Formula	Space group	System	experiment	Method	Result
NiOsO4	Cmmm	double counting: following, bands: r2scan, kelvin: 600	-	r2SCAN+DMFT at 600 K, paramagnetic	gap in the paramagnetic DMFT spectral function 0.0 eV; long-time local moment from DMFT 1.45 Bohr magnetons; instantaneous local moment from dynamical mean-field theory 1.699 Bohr magnetons
MnP-type NiSi	Pnma	double counting: following, bands: pbesol, kelvin: 600	NiSi (Pnma): band gap = 0 eV (a metal, no gap)	PBEsol+DMFT at 600 K, paramagnetic	gap in the paramagnetic DMFT spectral function 0.0 eV
L12 MnPt3	Pm-3m	-	-	r2SCAN+DMFT at 600 K with a fixed double counting, paramagnetic	gap in the paramagnetic DMFT spectral function 0.0 eV; maximum root-mean-square z component of the instantaneous local moment in DMFT 4.03 Bohr magnetons; largest long-time local moment (z component, paramagnetic DMFT) 3.90 Bohr magnetons
NiCu7	Fm-3m	-	-	PBEsol+DMFT at 600 K with a fixed double counting, paramagnetic	gap in the paramagnetic DMFT spectral function 0.0 eV; mass enhancement m*/m from DFT+DMFT 1.15; γ_DMFT per f.u. 7.1 mJ/(mol K²); maximum root-mean-square z component of the instantaneous local moment in DMFT 0.95 Bohr magnetons; largest long-time local moment (z component, paramagnetic DMFT) 0.08 Bohr magnetons
BaNi8As4	I4/m	-	-	r2SCAN+DMFT at 600 K with a fixed double counting, paramagnetic	gap in the paramagnetic DMFT spectral function 0.0 eV; mass enhancement m*/m from DFT+DMFT 1.38; γ_DMFT per f.u. 26.4 mJ/(mol K²); maximum root-mean-square z component of the instantaneous local moment in DMFT 0.99 Bohr magnetons; largest long-time local moment (z component, paramagnetic DMFT) 0.07 Bohr magnetons
MnFe2Sn3	Cmmm	-	-	r2SCAN+DMFT at 600 K with a fixed double counting, paramagnetic	gap in the paramagnetic DMFT spectral function 0.0 eV; maximum root-mean-square z component of the instantaneous local moment in DMFT 3.15 Bohr magnetons; long-time local moment from DMFT 2.83 Bohr magnetons
Hf6NiBi2	P-62m	-	-	r2SCAN+DMFT at 600 K with a fixed double counting, paramagnetic	gap in the paramagnetic DMFT spectral function 0.0 eV; mass enhancement m*/m from DFT+DMFT 1.02; γ_DMFT per f.u. 12.0 mJ/(mol K²); maximum root-mean-square z component of the instantaneous local moment in DMFT 1.05 Bohr magnetons; largest long-time local moment (z component, paramagnetic DMFT) 0.03 Bohr magnetons
Ti5NbC6	C2/m	-	-	PBEsol+DMFT at 600 K with a fixed double counting, paramagnetic	gap in the paramagnetic DMFT spectral function 0.0 eV; mass enhancement m*/m from DFT+DMFT 1.06; γ_DMFT per f.u. 6.3 mJ/(mol K²); maximum root-mean-square z component of the instantaneous local moment in DMFT 1.64 Bohr magnetons; largest long-time local moment (z component, paramagnetic DMFT) 0.06 Bohr magnetons